Calculated properties

| formula | symmetry | case | method | remark | result | expt. |
|---|---|---|---|---|---|---|
| HfMn₃Fe₃SiGe₅ | P2 | - | PBEsol | - | magnetic moment per atom 0.72 μ_B/atom | - |
| α-quartz SiO2 | P3121 | (0001) surface, 5.5 Å film | PBE | - | mean nearest-neighbour distance 1.582 Å; slab thickness between the outermost nuclei 4.673 Å; smallest interatomic separation 1.527 Å | - |
| Zr₃SnS₈ | P3̄m1 | - | PET-MAD-S 1.6 (machine-learned potential) | doubtful: it includes the strain energy of another functional's geometry | formation energy per atom -1.47 eV per atom | - |
| orthorhombic OsB2 | Pmmn | neutral B interstitial, 24-atom cell | PBE | - | DOS near E_F (about ±0.4 eV) 0.234 states/eV per atom | - |
| Ga3AlN4 | P3m1 | C substituting for N (site 1 of 4), 1 in 16 | MACE-MPA-0 (machine-learned potential) | - | substitutional energy 2.92 eV | - |
| ordered Hf₀.₅Zr₀.₅S₂ | C2/m | ultrathin sheet, 3L | PBE+D3(BJ) | - | cleavage energy 0.42 J/m^2 | - |
| GaAlO₃ | Cm | - | r2SCAN | - | computed band-gap energy 3.63 eV | GaAlO3 (alloy, R-3c): band gap = 6.45 eV (film, XPS energy-loss onset) |
| hcp Ag | P63/mmc | neutral Ag vacancy, 36-atom cell, from the pure elements | GFN1-xTB (tight binding) | - | defect formation enthalpy ΔH_f 0.49 eV | Ag (Fm-3m): vacancy formation energy = 1.09 eV (single vacancy, bulk and X-ray expansion) |
| NbMo₂ | Fmmm | - | PBE | - | shear sound speed (polycrystalline) 3.183 km s⁻¹; elastic-constant Debye temperature T_D 416.9 K | - |
| chalcopyrite beryllium silicon nitride | - | (110) facet, d_slab = 7.2 Å | PBE | - | mean nearest-neighbour distance 1.707 Å; slab thickness between the outermost nuclei 5.883 Å; smallest interatomic separation 1.616 Å | - |
| Na₅InSe₄ | P2₁/m | - | vdW-DF-cx | - | hole effective mass (harmonic mean over directions) 0.509 m_e | - |
| γ-gallium selenide | - | - | rev-vdW-DF2 | - | average volume per atom 24.8 A^3/atom | GaSe (P63/mmc): volume = 24.24 Å³/atom (diffraction) |